DFT results

We ran PET-MAD-S 1.6 (machine-learned potential) on cuprite Cu2O and found that its volume is 12.7 Å³/atom. When Cu2O (Pn-3m) is measured, the volume is 12.96 Å³/atom (diffraction).

When SrHfO3 (P4/mbm) is calculated with DFT (PBEsol), the static dielectric constant is 65.0. In the lab, SrHfO3 (orthorhombic perovskite, Pnma) shows a static permittivity of 26.2 (300 K, parallel-plate capacitance).